According to r²SCAN, RhPd8 (I4/mmm) (+2.25% biaxial strain in the (001) plane) has a lattice strain Δd/d0 of the (001) planes of -3.341 %.
According to PET-OMat-S (machine-learned potential), monoclinic Ta2O5 (No. 12) (+2.4% uniaxial strain along [001]) has a volume of 18.9 Å³ per atom. Experiment gives unstrained Ta2O5 (Pmmm) a volume of 12.73 Å³/atom (diffraction).
At the optB88-vdW level, hexagonal InBi2 (No. 191) (+0.8% uniaxial strain along [1-100]) (remark: doubtful) shows a Fermi-surface average of vF of 10.02 10⁵ m/s.
At the SCAN level, rhombohedral PtP (No. 166) (-1.5% biaxial strain in the (0001) plane) shows a N(E) within ~0.2 eV of EF of 0.533 states/eV per atom and a Fermi-surface average of vF of 5.905 10⁵ m/s.
At the TM level, trigonal HfVS3Te (No. 156) (-3% biaxial strain in the (0001) plane) shows a net magnetic moment μ of 0.20 μ_B/atom.
According to r²SCAN, Cd3Sn3S4Se2 (C2/m) has a volume of 23.5 Å³ per atom.
According to HSE03, tetragonal SbOCl (No. 129) (on the lattice of SbOBr) has a computed direct gap Eg,dir of 3.870 eV and a median photon energy of the optical transitions of 6.601 eV.
According to HSE12s, triclinic C12H12N2S2 (No. 2) (at 3 GPa) has an electron effective mass of 0.95 m0.
At the PBEsol+SOC level, tetragonal HfTiNbSn (No. 99) (-1.6% biaxial strain in the (001) plane) shows a volume of 18.6 Å³ per atom.
At the PET-OMat-S (machine-learned potential) level, orthorhombic Rh2Ni3 (No. 71) (+1.5% biaxial strain in the (001) plane) shows an E_strain of 5.687 meV per atom and a mean biaxial stress (tension positive) of 4.903 GPa.
According to optB88-vdW, SrScAg2Ga2 (P-3m1) has a formation energy per atom of -0.48 eV atom⁻¹.
At the r²SCAN level, orthorhombic YCoIr4 (No. 65) (at 10 GPa) shows a cell length a of 5.253 Å, a b of 8.570 Å, a c of 4.194 Å, a crystallographic density Dx of 16.12 g/cm³, a mean nearest-neighbor separation of 2.552 Å and a shortest Co–X distance (X in the first shell) of 2.455 Å.
According to r2SCAN+rVV10, monoclinic Hf2PtSe4Te2 (No. 8) (remark: doubtful: it includes the strain energy of another functional's geometry) has a formation energy per atom of -1.00 eV atom⁻¹.
At the MACE-MPA-0 (machine-learned potential) level, rhombohedral Y3As2 (No. 166) (remark: without LO-TO splitting) shows a highest-frequency Γ mode without LO–TO splitting of 187 cm⁻¹.
At the r²SCAN level, orthorhombic In8B2AsPSb8 (No. 21) shows a N(E) within ~0.4 eV of EF of 0.098 states/eV per atom.
At the mBEEF level, paraelectric LiNbO3 (R-3c) shows an electron effective mass of 0.64 m0.
At the HSE06+D3 level, C3H7PO2 (P-1) (at 3 GPa) shows a computed VBM–CBM gap of 5.26 eV.
According to HSE12s, cubic Mg2NiLi (No. 225) has a N(E) within ~0.2 eV of EF of 0.384 states/eV per atom, a Fermi-surface average of vF of 8.547 10⁵ m/s, a polycrystalline shear modulus in the Voigt-Reuss-Hill approximation of 28.22 GPa, an isotropic Young's modulus in the Voigt–Reuss–Hill (VRH) scheme of 72.15 GPa, a single-crystal elastic constant C11 of 79.60 GPa and a single-crystal elastic constant C12 of 41.67 GPa.
According to rev-vdW-DF2, tetragonal MgSn5O6 (No. 99) (-1% biaxial strain in the (001) plane) has a directionally averaged hole effective mass (harmonic mean) of 1.206 m0, an E_strain of 2.064 meV per atom and a mean biaxial stress (tension positive) of -1.728 GPa.
According to PET-OMat-S (machine-learned potential), orthorhombic CuScSnSe4 (No. 74) has a polycrystalline shear modulus in the Voigt-Reuss-Hill approximation of 23.87 GPa, an isotropic Young's modulus in the Voigt–Reuss–Hill (VRH) scheme of 63.00 GPa, a Poisson's ratio (Voigt–Reuss–Hill average) of 0.320, an aggregate compressional wave velocity VP of 4.122 km s⁻¹, a S-wave velocity of the polycrystalline material of 2.122 km s⁻¹ and an elastic Debye temperature θD of 244.2 K.
At the HSE06 level, orthorhombic CaLaNi2Si4 (No. 38) shows a volume of 17.3 Å³ per atom.
According to r²SCAN, TiAg3 (I4/mmm) has an aggregate compressional wave velocity VP of 4.314 km s⁻¹, a S-wave velocity of the polycrystalline material of 2.140 km s⁻¹ and an elastic Debye temperature θD of 278.0 K.
According to r²SCAN, orthorhombic BaZnCdGa2 (No. 44) has a formation energy per atom of -0.38 eV atom⁻¹.
At the HSE06+D3 level, rhombohedral COS (No. 160) (at 0.5 GPa) shows a ΔV/V0 of -7.858 %.
According to r2SCAN+D3(BJ), O1-NiO2 (P-3m1) (+1.5% uniaxial strain along [0001]) has a directionally averaged hole effective mass (harmonic mean) of 3.400 m0, an E_strain of 0.239 meV per atom and an axial stress under uniaxial loading (tensile positive) of 0.507 GPa.
According to r²SCAN, tetragonal CdGa2GeAs4 (No. 121) (on the lattice of CdGa2SnAs4) has a polycrystalline shear modulus in the Voigt-Reuss-Hill approximation of 36.06 GPa, an isotropic Young's modulus in the Voigt–Reuss–Hill (VRH) scheme of 87.10 GPa, a single-crystal elastic constant C11 of 84.32 GPa, a single-crystal elastic constant C12 of 34.65 GPa, a single-crystal elastic constant C13 of 31.45 GPa and a single-crystal elastic constant C33 of 83.56 GPa.
At the MS2 level, rhombohedral CuNbSe3 (No. 148) (remark: doubtful: it includes the strain energy of another functional's geometry) shows a formation energy per atom of -0.45 eV atom⁻¹.
According to HSE06+D3(BJ), monoclinic CBr4 (No. 15) (at 4 GPa) (remark: without LO-TO splitting) has a highest-frequency Γ mode without LO–TO splitting of 714 cm⁻¹.
According to WC, Co3Pd (P-6m2) (spins ferromagnetic) has a formation energy per atom of 0.09 eV atom⁻¹.
According to HSE06, rhombohedral Pb4CdS2Se3 (No. 160) has a computed VBM–CBM gap of 0.90 eV.
At the PET-MAD-S 1.6 (machine-learned potential) level, orthorhombic MgSn2Bi2 (No. 36) (remark: doubtful) shows a volume of 28.6 Å³ per atom.
At the MACE-MPA-0 (machine-learned potential) level, orthorhombic Ba2RuPdZn (No. 44) shows a formation energy per atom of -0.13 eV atom⁻¹.